Simulation summary

According to DFT-r2SCAN, a tetragonal FeRh₂Al₃(110) slab (space group P4/mmm) (8.3-Å-thick slab) has a density of states within about 0.2 eV of the Fermi energy of 0.541 states/eV per atom, a degree of spin polarisation around EF of -30.50 % and a largest single-site spin moment (m_max) of 2.468 μB.
At the DFT-PBEsol level, a trigonal HgZn₃STe₃(112̄0) slab (space group P3m1) (10.6-Å-thick slab) shows a surface energy σ of 0.1 J/m².
According to PBEsol+DMFT, a neutral vacant Mn site (VMn) in monoclinic Ca₂MnSnSe₄ (space group P2/m) (supercell of 32 atoms) has a maximum PM-phase persistent d-shell moment of 4.836 μB and a max. d-shell μ_inst of 4.852 μB.
At the DFT-r2SCAN level, trigonal Al₃NP₂ (space group P3m1) shows a theoretical widest gap in the density of states around EF of 0.592 eV and a theoretical occupied-unoccupied gap of 0.592 eV.
At the DFT-PBEsol level, a neutral N-on-C antisite (next to 4 Hf and 2 Zr) in HfZrCN (space group P4mm) (48-atom cell, from the pure elements) shows an E_f of -2.0 eV.
At the MACE-MPA-0 (machine-learned potential) level, Ta2Pd4Au3 (space group C2/m) shows a modulus of rigidity (Hill average) of 73.17 GPa, a Hill Young's modulus EH of 195.7 GPa, a Poisson's ratio (Hill) of 0.338, a vL (polycrystal) of 4.379 km s⁻¹, a polycrystalline shear wave velocity of 2.168 km s⁻¹ and a Debye temperature (elastic) of 285.5 K.
According to BEEF-vdW, tetragonal PdAuAgIn (space group P4₂/mmc) has a density of states within about 0.4 eV of the Fermi energy of 0.361 states/eV per atom.
At the DFT-r2SCAN level, tetragonal La₈PtGe₅ (space group I4̄) shows a cell parameter a of 9.259 angstrom and a c of 9.548 angstrom.
According to DFT-PBEsol, theta-CuGa₂ (space group P4/mmm) has an enthalpy of formation of -0.1 eV atom⁻¹.
According to PET-OMAD-S (machine-learned potential), a monoclinic Sr₂AlGeP(010) slab (space group P2₁/m) (12.7-Å-thick slab) has a surface energy σ of 0.8 J/m².
At the PET-MAD-S 1.6 (machine-learned potential) level, substitutional Y on the Sc site (YSc) in orthorhombic CaScCuS₃ (space group Cmcm) (1-in-6 replacement) shows a ΔE_sub of -0.5 eV.
At the DFT-PBEsol level, As substituting for P (4-fold site) in Eu3Cu2Zn2P4 (space group P-3m1) (1 in 12) shows a cell parameter a of 4.010 angstrom, a c of 14.79 angstrom, a doped-site bond distance d_avg, averaged over the 4 nearest neighbours of 2.505 angstrom and a lattice volume change on a per-atom basis of 0.749 %.
According to DFT-r2SCAN, substitutional Cr on the Zn site (CrZn) in hexagonal ZnSe (1-in-18 replacement) has a cell parameter a of 4.000 angstrom, a c of 6.603 angstrom, a doped-site bond distance d_avg, averaged over the 4 nearest neighbours of 2.512 angstrom and a lattice volume change on a per-atom basis of 0.486 %.
At the rev-vdW-DF2 level, SrMo31 (space group Fm-3m) shows a density of states within about 0.4 eV of the Fermi energy of 0.622 states/eV per atom.
At the DFT-r2SCAN level, substitutional vanadium on the Ta site (site 3 of 3) in tetragonal TiTaC₂ (space group P4mm) (1-in-12 replacement) shows a cell parameter a of 3.107 angstrom, a c of 13.14 angstrom, a doped-site bond distance d_avg, averaged over the 6 nearest neighbours of 2.163 angstrom and a lattice volume change on a per-atom basis of -0.829 %.
At the DFT-PBEsol level, triclinic Fe₂SiGe₇As₃P₅ (space group P1) shows a photon energy at which the absorption coefficient reaches 10 μm⁻¹ of 1.422 eV, a reflectivity R(λ = 589 nm) of 51.61 %, a 589 nm refractive index of 5.467, an absorption index k at 589 nm of 1.835, a 193 nm refractive index of 1.099 and an absorption index k at 193 nm of 2.856.
According to r2SCAN+D3(BJ), monoclinic Sb₂SSeTe (space group C2/m) has a cell parameter a of 19.77 angstrom, a cell parameter along the b axis of 4.064 angstrom, a c of 7.030 angstrom, a ρ of 5.698 g cm⁻³, a mean distance to the closest neighbouring atom of 2.828 angstrom and a conventional unit-cell parameter β of 95.72 degrees.
At the DFT-r2SCAN level, a monoclinic Ru₂Si(001) slab (space group C2/m) (16.2-Å-thick slab) shows a density of states within about 0.2 eV of the Fermi energy of 0.651 states/eV per atom.
According to MS1, hexagonal RuAl₆Si₂ (space group P6̄2m) (remark: doubtful: it includes the strain energy of another functional's geometry) has an enthalpy of formation of -0.2 eV atom⁻¹.
At the TM level, rhombohedral SrTi₄O₈ (space group R3̄m) shows a density of states within about 0.4 eV of the Fermi energy of 0.583 states/eV per atom.
According to DFT-PBEsol, orthorhombic TaNb₂WTe₈ (space group Imm2) has a density of states within about 0.4 eV of the Fermi energy of 0.638 states/eV per atom.
At the PET-OMat-S (machine-learned potential) level, a neutral Bi antisite on the Sc site (BiSc) (4-fold site) in monoclinic Sc₄BiS₂ (space group P2₁/m) (28-atom cell, chemical potentials of the pure elements) shows an E_f of 3.1 eV.
According to r2SCAN+SOC, substitutional N on the C site (N_C) (site 1 of 3) in rhombohedral Nb₂V₂C₃ (space group R3m) (1-in-12 replacement) has a density of states within about 0.4 eV of the Fermi energy of 0.530 states/eV per atom.
According to DFT-HSE06, substitutional Sb on the Hg site (SbHg) (site 1 of 2) in triclinic MgHgSe₂ (space group P1) (1-in-8 replacement) has a theoretical widest gap in the density of states around EF of 1.212 eV and a theoretical occupied-unoccupied gap of 0.000 eV.
According to DFT-HSE06, the (11-20) surface of HgZn2S2Se (space group R3m) (7.9 Å film) has a theoretical direct gap Eg,dir of 2.369 eV.
At the DFT-r2SCAN level, tetragonal LiLa₂AuO₂Se₂ (space group P4̄m2) shows a volume of 19 Å^3/atom.
According to DFT-r2SCAN, orthorhombic CeIrSb (space group Pnma) has a cell parameter a of 7.285 angstrom, a cell parameter along the b axis of 4.567 angstrom and a c of 7.924 angstrom. As measured, it has a = 7.351, b = 4.574, c = 7.935 Å (orthorhombic epsilon-TiNiSi type, powder, on the paper's own axes).
According to PBEsol+D3(BJ), tetragonal Cs₂CdGeO₄ (space group I4̄) has a theoretical bandgap of 2.4 eV.
At the DFT-r2SCAN level, tetragonal Ta₄Rh₅ (space group I4/mmm) shows a density of states within about 0.2 eV of the Fermi energy of 0.817 states/eV per atom.
At the DFT-r2SCAN level, substitutional Cl on the I site (ClI) (3-fold site) in monoclinic Rb₂NbBr₂I₄ (space group C2/m) (1-in-16 replacement) shows a ΔE_sub of -0.9 eV.
According to DFT-r2SCAN, substitutional Bi on the Te site (BiTe) (next to 3 Cd and 1 Zn) in monoclinic CdZn₄Se₂Te₃ (space group Cm) (1-in-9 replacement) has a cell parameter a of 7.328 angstrom, a cell parameter along the b axis of 4.236 angstrom, a c of 17.84 angstrom, a doped-site bond distance d_avg, averaged over the 4 nearest neighbours of 2.755 angstrom and a lattice volume change on a per-atom basis of 0.150 %.
At the MS1 level, orthorhombic Ni₂SnSb (space group Pmmn) (remark: doubtful: it includes the strain energy of another functional's geometry) shows an enthalpy of formation of -0.3 eV atom⁻¹.